With PET-MAD-S 1.6 (machine-learned potential), we obtain for Hg2Cd3SSe4 (R3m) a formation energy of -0.56 eV/atom. Calculations on LiNi4Hf (F-43m, cubic) with TM yield a formation energy of -0.30 eV/atom. With PET-MAD-S 1.6 (machine-learned potential), we obtain for Ti4N3 (Cmmm, orthorhombic) a formation energy of -1.84 eV/atom. With r2SCAN-L, we obtain for CaMg5Se6 (C2/m) a formation energy of -1.49 eV/atom. Calculations on ZnPb4S5 (I4, tetragonal) with PET-OMAD-S (machine-learned potential) yield a formation energy of -0.53 eV/atom. With SevenNet-l3i5 (machine-learned potential), we obtain for SnAg3Te4 (Pmn21, orthorhombic) a formation energy of -0.13 eV/atom. With PET-OMat-S (machine-learned potential), we obtain for ZnHgSSe (P2/m, monoclinic) a formation energy of -0.16 eV/atom. Calculations on Si6H16O4P2 (P-1, triclinic) with SevenNet-l3i5+D3(BJ) (machine-learned potential) yield a formation energy of -0.48 eV/atom. Calculations on Ag9Pt (Pmmm) with rev-vdW-DF2 (remark: doubtful: it includes the strain energy of another functional's geometry) yield a formation energy of 0.01 eV/atom. With DFT (r2SCAN), we obtain for Ni2SrO6 (P-31m, trigonal) a formation energy of -1.19 eV/atom. Calculations on Sb2S2Se (Immm, orthorhombic) with DFT-PBEsol yield a formation energy of -0.21 eV/atom. Calculations on Bi2CuAgBa (P4/nmm, tetragonal) with hybrid DFT (HSE06) yield a formation energy of -0.49 eV/atom. With OFR2, we obtain for Ni4PtFe (Cmmm, orthorhombic) (remark: doubtful: it includes the strain energy of another functional's geometry) a formation energy of -0.09 eV/atom. Calculations on AgAu2Y3Cd2Mg (Ama2, orthorhombic) with r2SCAN+rVV10 yield a formation energy of -0.63 eV/atom. Calculations on Co2LaB2 (I4/mmm, tetragonal) with DFT (r2SCAN) yield a formation energy of -0.46 eV/atom. When Ta2O5 (phase not stated) is measured, the formation enthalpy is -489 kcal/mol (298 K). With DFT (r2SCAN), we obtain for B-Ta2O5 (C2/c, monoclinic) a formation energy of -3.11 eV/atom. With LAK, we obtain for TaZnAgO4 (I-4, tetragonal) (remark: doubtful: it includes the strain energy of another functional's geometry) a formation energy of -2.11 eV/atom. With optB88-vdW, we obtain for Zr4Ni5Ag3Sn4 (P-43m) (remark: doubtful: it includes the strain energy of another functional's geometry) a formation energy of -0.31 eV/atom. Calculations on ordered Ga0.5Al0.5Bi (Ama2, orthorhombic) with PET-OMAD-S (machine-learned potential) yield a formation energy of 0.09 eV/atom. With DFT-PBEsol, we obtain for W5TaTi2 (P42/mmc, tetragonal) a formation energy of -0.03 eV/atom. Calculations on Mg3Au4Mn (I4/mmm, tetragonal) with DFT (r2SCAN) (remark: doubtful: it includes the strain energy of another functional's geometry) yield a formation energy of -0.55 eV/atom. Calculations on IrFe6Nb (P4/mmm, tetragonal) with DFT (r2SCAN) yield a formation energy of -0.06 eV/atom. With rVV10, we obtain for TaS3 (Cmcm, orthorhombic) a formation energy of -0.91 eV/atom. With MACE-MPA-0 (machine-learned potential), we obtain for ordered AgTe0.5S0.5 (Cmc21, orthorhombic) a formation energy of -0.03 eV/atom. With DFT-PBEsol, we obtain for Ti3IrNi3Si5 (R3m) a formation energy of -0.54 eV/atom. With DFT-PBEsol, we obtain for YInSe2 (Cmme, orthorhombic) a formation energy of -1.14 eV/atom. With DFT-PBE, we obtain for Y16Ni4Zn3Al (R3m) a formation energy of -0.30 eV/atom. Calculations on Pt2Nb (Immm, orthorhombic) with SOGGA yield a formation energy of -0.74 eV/atom. Calculations on LaRh6Ge4 (P-6m2) with rMS-RPBEl (remark: doubtful: it includes the strain energy of another functional's geometry) yield a formation energy of -0.82 eV/atom. Experimentally, V2O5 (Pmmn) has a formation enthalpy of -1551 kJ/mol (powder, 298 K, standard enthalpy quoted from the CRC Handbook). With r2SCAN+D3(BJ), we obtain for beta-V2O5 (P21/m, monoclinic) a formation energy of -2.47 eV/atom. With rVV10, we obtain for HfCuGe (P63/mmc) (remark: doubtful: it includes the strain energy of another functional's geometry) a formation energy of -0.35 eV/atom. With SG4, we obtain for PbIr7 (Fm-3m, cubic) a formation energy of 0.26 eV/atom.